Crystal, Space group, System, Theory, Remark, Result, expt.
TiSiO₄, P6₃mc, -, PBEsol, -, volume 20.6 Å3/atom, -
CdP₄, P2₁/c, -, PBEsol, -, isotropic shear modulus μ (Hill approximation) 29.81 GPa; VRH-averaged elastic modulus E 77.58 GPa; polycrystalline Poisson's ratio ν (Hill average) 0.301; longitudinal sound speed in the polycrystalline material 5.181 km/s; transverse acoustic velocity vT in polycrystalline form 2.763 km/s, -
Al2GaP3, P3m1, -, PBEsol, -, theoretical band gap Eg 1.42 eV, -
BaZn5, P6/mmm, -, LDA, -, DOS within ~0.2 eV of EF 0.457 states/eV per atom, -
ordered Cd₀.₇₅Zn₀.₂₅O, I4/mmm, -, HSE06, -, theoretical smallest direct gap 2.389 eV, "Cd0.75Zn0.25O (alloy, Fm-3m): optical gap 2.8 eV"
TiHf₂Te₆, P3̄m1, biaxially strained by -2% in the (0001) plane, r2SCAN+D3(BJ)-ATM, -, DOS within ~0.2 eV of EF 0.310 states/eV per atom; strain energy 7.754 meV/atom; average in-plane stress (tensile positive) -1.984 GPa, -
Cr₂Ti₃, R3̄m, -, r²SCAN, without LO-TO splitting, top zone-centre optical mode 294 cm^-1, -
ordered Sc₀.₇₅Ga₀.₂₅N, Cmmm, -, r²SCAN, -, volume 11.0 Å3/atom, -
SnRh₂Cr, I4/mmm, +1% [110] uniaxial strain, PBEsol, -, volume 14.8 Å3/atom, -
Al₃Pd₂Y, P6/mmm, -, r²SCAN, -, electrical resistivity at 300 K 14.6 μΩ cm, -
GaAg₂MgBa, Imm2, -, PBEsol, -, electrical resistivity at 300 K 35.2 μΩ cm, -
SnGaPt₄, P4/mmm, -, HSE06, -, heat of formation -0.56 eV atom⁻¹, -
GaYMgGe₂, P3m1, -, MACE-MPA-0 (machine-learned potential), without LO-TO splitting, top zone-centre optical mode 260 cm^-1, -
Ti₂N, P6₃/mmc, -, SevenNet-0 (machine-learned potential), without LO-TO splitting, top zone-centre optical mode 472 cm^-1, -
PtCa₂Se, R3̄m, -, PET-MAD-S 1.6+D3(BJ) (machine-learned potential), -, elastic constant C44 38.81 GPa; polycrystalline Poisson's ratio ν (Hill average) 0.264; longitudinal sound speed in the polycrystalline material 3.834 km/s; transverse acoustic velocity vT in polycrystalline form 2.173 km/s; Debye characteristic temperature from elastic data 246.6 K, -
YCd2PO6, R-3, -, r²SCAN, without LO-TO splitting, top zone-centre optical mode 802 cm^-1, -
Ag₂Mg₂Ca, I4/mmm, biaxially strained by +2% in the (100) plane, HSE06, -, DOS within ~0.2 eV of EF 0.404 states/eV per atom, -
GaAl2As3, Imm2, -, r²SCAN, -, volume 22.8 Å3/atom, -
AgRhPdZn, F-43m, -, PET-MAD-S 1.6 (machine-learned potential), -, heat of formation -0.15 eV atom⁻¹, -
BaLaNi2Bi2, P-3m1, -, LDA, doubtful: it includes the strain energy of another functional's geometry, heat of formation -0.55 eV atom⁻¹, -
stannite HgCu₂GeS₄, I4̄2m, sheared by +3.38% between the [001] and [110] axes, r2SCAN+SOC, -, strain energy 2.783 meV/atom; shear stress τ 1.330 GPa, -
ordered ZnSe₀.₇₅Te₀.₂₅, Cm, -, r²SCAN, -, theoretical smallest direct gap 1.397 eV, -
CaNa2S2, P-3m1, -, B1WC, -, theoretical band gap Eg 4.03 eV, -
LaPd2Ga, R-3m, on the lattice of LaPd2Sn, r²SCAN, -, DOS within ~0.2 eV of EF 0.547 states/eV per atom; avg. Fermi velocity vF 5.644 10⁵ m/s; Drude plasma energy ħω_p averaged over directions 5.173 eV; unscreened plasma energy in the basal plane 5.884 eV; ωp ∥ c 3.320 eV; orientation-averaged ρλ product 12.57 10⁻¹⁶ Ω m², -